First-principles data

PET-OMat-S+D3(BJ) (machine-learned potential) predicts that CH6N3O4Re in P-1, #2 has a volume of 10 Å³/atom. As measured, CH6N3O4Re (P-1) has a volume of 10.30 Å³/atom (100 K, diffraction).

DFT (r2SCAN) predicts that Hg3SSe5Zn3 in P3m1, #156 (under biaxial strain of +3.6% in the (0001) plane) has an energy relative to the unstrained cell of 18.48 meV/atom and a mean in-plane stress, positive in tension of 3.137 GPa.

hybrid DFT (HSE06) predicts that Al4Pd2Sc3 in P-6, #174 has a formation energy of -0.9 eV/atom.

EAM (force field) predicts that Fe3Ni3Pt2 in P-4m2, #115 has a bulk modulus of 183 GPa.